Calculated properties

Calculations on Al3PAs2 (I-4m2, no. 119) (-1.5% [100] uniaxial strain) with PBE yield an average volume per atom of 22.4 Å^3/atom.
Calculations on NiSi (Pmmn, no. 59) (+0.5% [010] uniaxial strain) with PBEsol yield a longest Si–neighbour distance in the first coordination sphere of 2.370 angstrom.
With MACE-MPA-0 (machine-learned potential), we obtain for Cs6OCl4 (R-3c, no. 167) (-1% equibiaxial strain in (0001)) a strain energy per atom of 0.616 meV per atom and an average in-plane stress (tensile positive) of -0.243 GPa.
With LDA, we obtain for AlYSc2O6 (R3, no. 146) an average volume per atom of 10.9 Å^3/atom.
Calculations on Ru4GeV (P-6, no. 174) with PBE yield a mean density of states in a window of roughly ±0.4 eV centred on EF of 0.820 states/eV per atom.
With PBE, we obtain for Ba3HfSn2O9 (P4/mmm) a mass density of 7.350 g/cm3, an avg. NN distance rNN of 2.261 angstrom, a cell parameter a of 4.190 angstrom, a c-axis lattice parameter of 12.51 angstrom and an average nearest-neighbor distance at the 5-coordinate Sn site of 2.091 angstrom.
Experiment gives Mn3NiN (Pm-3m) a volume of 11.74 Å³/atom (diffraction). Calculations on Mn3NiN (Pm-3m) with PBEsol yield an average volume per atom of 10.4 Å^3/atom.
Calculations on Ti2SiGe (P2/m) (-1.2% uniaxial strain along [100]) with PBE yield a longest Si–neighbour distance in the first coordination sphere of 2.908 angstrom and a mean strain normal to the load axis of 0.299 %.
With MEAM (force field), we obtain for β-SiC (+1% [110] uniaxial strain) a strain energy per atom of 1.069 meV per atom and an applied uniaxial stress (σ > 0 for tension) of 3.310 GPa.
Calculations on Na2TeO3 (Pma2, no. 28) (+1.5% [100] uniaxial strain, lateral dimensions fixed) with RPBE (remark: doubtful: it includes the strain energy of another functional's geometry) yield a strain energy per atom of -6.357 meV per atom.
In experiments on TiMg2O4 (Fd-3m), the density is 3.52 g/cm³ (single crystal, synthetic octahedral crystals, specific gravity). Calculations on inverse spinel TiMg2O4 (Imma, no. 74) with PBE yield a cell parameter a of 5.985 angstrom, a cell parameter along the b axis of 6.018 angstrom, a c-axis lattice parameter of 8.541 angstrom, a mass density of 3.465 g/cm3 and an avg. NN distance rNN of 1.986 angstrom.
Calculations on Si2GeSn (Cm, no. 8) (-0.5% equibiaxial strain in (001)) with SevenNet-0 (machine-learned potential) yield a strain energy per atom of 0.362 meV per atom and an average in-plane stress (tensile positive) of -0.481 GPa.
With r2SCAN, we obtain for GaB3SbAs3 (Ima2, no. 46) (remark: doubtful: it includes the strain energy of another functional's geometry) an energy per atom referenced to the R3m atomic arrangement of 9.122 meV per atom.
Calculations on InLi2Sb (P4/mmm, no. 123) (+2.4% equibiaxial strain in (001)) with PBEsol (remark: doubtful) yield a ⟨vF⟩ of 9.145 10⁵ m/s.
In the lab, unstrained TaO2F (perovskite-type with empty A site, Pm-3m) shows a band gap of 4.1 eV (powder, diffuse reflectance). With SCAN, we obtain for TaO2F (P42/mmc) (-3% biaxial strain in the (001) plane) a calculated bandgap of 2.52 eV.
Calculations on Gd2Li3CsTe5 (Cmcm, no. 63) with PBE+U yield an average volume per atom of 32.4 Å^3/atom.
Calculations on InAuCs2Br6 (Pmn2_1, no. 31) with MACE-MPA-0 (machine-learned potential) (remark: without LO-TO splitting) yield a highest optical phonon frequency at Γ of 220 cm⁻¹.
Calculations on Ni2Fe (I4/mmm, no. 139) with SevenNet-l3i5 (machine-learned potential) yield a bulk modulus B0 of 222 GPa.
Calculations on SrAu2Se4 (I41/a) with SevenNet-0 (machine-learned potential) yield a Voigt–Reuss–Hill shear modulus of 8.05 GPa, a VRH-averaged elastic modulus E of 22.50 GPa, an elastic stiffness c11 of 43.40 GPa, an elastic stiffness c12 of 24.46 GPa, an elastic stiffness c13 of 33.93 GPa and an elastic stiffness c33 of 80.60 GPa.
With PBEsol, we obtain for WMoO6 (P4mm, no. 99) (-1.5% [100] uniaxial strain) an average volume per atom of 13.9 Å^3/atom.
With PBE, we obtain for MgCe (Pm-3m, no. 221) (+2.4% [001] uniaxial strain) a ⟨vF⟩ of 0.957 10⁵ m/s, a strain energy per atom of 0.818 meV per atom and an applied uniaxial stress (σ > 0 for tension) of 0.543 GPa.
Calculations on PbAg2O2 (C2/c, no. 15) (-1.5% equibiaxial strain in (001)) with r2SCAN (remark: doubtful) yield a direction-averaged hole mass mh (harmonic mean) of 1.036 m0.
With PBE, we obtain for SnMgTe2 (R-3m) (remark: doubtful) a mean density of states in a window of roughly ±0.2 eV centred on EF of 0.052 states/eV per atom.
Calculations on Sn3S2Se4 (P-3m1, no. 164) (ordered P-3m1 structure with 33% unlike-atom pairs) with LDA yield a calculated smallest direct gap of 0.744 eV.
With r2SCAN, we obtain for NbTaN2 (P4/mmm, no. 123) an average volume per atom of 10.7 Å^3/atom.
With r2SCAN, we obtain for SnAs (Fm-3m, no. 225) (same cell size and shape as SnP) a bulk modulus B0 of 115 GPa.
In experiments on Pd3Fe (Pm-3m), the band gap is 0 eV (a metal, no gap). With SCAN, we obtain for L12 Pd3Fe (Pm-3m) a calculated bandgap of 0.00 eV.
With PBEsol, we obtain for Cs4PdNiSb4 (C2/m) (on the lattice of Cs4PdNiAs4) an avg. NN distance rNN of 2.903 angstrom and an average nearest-neighbor distance at the 3-coordinate Sb site of 2.634 angstrom.
Calculations on Sn3HfO8 (Pmmm, no. 47) (+4.5% equibiaxial strain in (010)) with PET-OMat-S (machine-learned potential) yield a strain energy per atom of 66.54 meV per atom and an average in-plane stress (tensile positive) of 16.96 GPa.
Calculations on ZnAl2S4 (Fd-3m) (-0.8% uniaxial strain along [110]) with PET-OMat-S (machine-learned potential) yield a strain energy per atom of 0.484 meV per atom and an applied uniaxial stress (σ > 0 for tension) of -1.024 GPa.
With LDA, we obtain for Sc3GaO6 (R3) (on the lattice of In3GaO6) a direction-averaged hole mass mh (harmonic mean) of 1.176 m0.
Calculations on In2TeS (Ima2, no. 46) with PBE yield a cell parameter a of 6.903 angstrom, a cell parameter along the b axis of 8.468 angstrom, a c-axis lattice parameter of 8.352 angstrom, a mass density of 5.296 g/cm3 and an avg. NN distance rNN of 2.835 angstrom.